Simulation summary

compound; space group; system; experimental value; functional; remark; V/N [Å3/atom]
Na2CdGeO4; Pmm2; -; -; MACE-MPA-0 (machine-learned potential); -; 12.0
YSc5In2N8; R3m; -; -; PBE; -; 12.3
La1 Pr1 Si4 Zn6; P6/mmm, No. 191; (0001)-plane biaxial strain: +1.2%; -; PBEsol; -; 17.5
Al5 In2; I4/mmm, No. 139; -; -; SevenNet-l3i5 (machine-learned potential); -; 19.5
Au2 In1 Li4 Sn1; R3m, No. 160; -; -; PBEsol; -; 16.6
KAs4O6I; P6/mmm; -; volume = 18.35 Å³/atom (diffraction); r²SCAN; -; 18.8
Ca2 O6 Sn1 Zr1; Fm3̄m, No. 225; -; -; PBEsol; doubtful; 13.3
Hf1 Mo1 P2; P3̄m1, No. 164; -; -; PBE; -; 16.1
Au2 I3; R3̄c, No. 167; -; -; PBE; -; 33.4
strontium titanate (SrTiO₃); R3m, No. 160; -; SrTiO3 (Pm-3m): volume = 11.91 Å³/atom (diffraction); SevenNet-l3i5 (machine-learned potential); -; 12.4
Mg1 O4 Zn3; Cm, No. 8; Cm ordering, 46% unlike pairs; -; rigid-ion Morse (force field); -; 11.7
palladium silicide (Pd₂Si); Fm3̄m, No. 225; (001)-plane biaxial strain: +1.5%; unstrained Pd2Si (P-62m): volume = 13.94 Å³/atom (diffraction); PET-OMat-S (machine-learned potential); -; 15.8
Cd2 Mg2 S1 Se1 Te2; Pmm2, No. 25; -; -; r²SCAN; -; 29.8
B32 lithium aluminide; -; external pressure of 5 GPa; -; rSCAN; -; 14.7
Hg1 In5; P6̄m2, No. 187; -; -; r²SCAN; -; 26.2
SiSn; C2/c; +0.5% biaxial strain in the (001) plane; -; PBE; -; 27.6